| Formula | Symmetry | Case | measured | Functional | Remark | Result |
|---|---|---|---|---|---|---|
| Na₂Cu₂TeO₆ | C2/m, no. 12 | [001] axis strained uniaxially by +0.5% | - | PBEsol | - | largest atomic spin magnetic moment 0.543 Bohr magnetons; strain energy per atom 0.086 meV atom⁻¹; uniaxial stress (tension positive) 0.484 GPa |
| Sr₄Co₆MoO₁₆ | Fmm2, no. 42 | - | - | PBE+U | - | largest atomic spin magnetic moment 2.950 Bohr magnetons |
| CrMnP2O8 | P21/m | - | - | PBE+U | - | largest atomic spin magnetic moment 3.910 Bohr magnetons |
| Sr4CoTaO8 | Cmmm | - | - | PBE+U | - | largest atomic spin magnetic moment 0.000 Bohr magnetons |
| CdMnSSe | P3m1 | spins alternating (0001) planes | - | vdW-DF-C09 | - | largest atomic spin magnetic moment 4.505 Bohr magnetons |
| Ca₂CdNiO₆ | P4/mmm, no. 123 | - | - | PBEsol | doubtful | largest atomic spin magnetic moment 0.490 Bohr magnetons |
| CdFe2O4 | I41/amd | +2% biaxial strain in the (001) plane | - | r2SCAN | - | largest atomic spin magnetic moment 4.075 Bohr magnetons |
| CuGe₂Zn₃O₆ | P4mm, no. 99 | in the CuGe₂Sn₃O₆ lattice | - | rev-vdW-DF2 | - | largest atomic spin magnetic moment 0.090 Bohr magnetons |
| bilayer Ruddlesden–Popper La327 | Cmcm, no. 63 | - | ordered moment = 0.66 μB (powder, for Ni, 4 K, muon spin rotation) | PBE+U | - | largest atomic spin magnetic moment 1.590 Bohr magnetons |
| MgMnTe₂ | P4̄m2, no. 115 | - | - | AM05+U | - | largest atomic spin magnetic moment 4.578 Bohr magnetons |
| HfVO₄ | Pmn2₁, no. 31 | - | - | PBEsol | - | largest atomic spin magnetic moment 1.038 Bohr magnetons |
| In2MnSnTe4 | I-42m | +1.6% biaxial strain in the (001) plane | - | PBEsol | - | largest atomic spin magnetic moment 4.036 Bohr magnetons; strain energy per atom 1.942 meV atom⁻¹; half-trace of the in-plane stress tensor (compression negative) 0.698 GPa |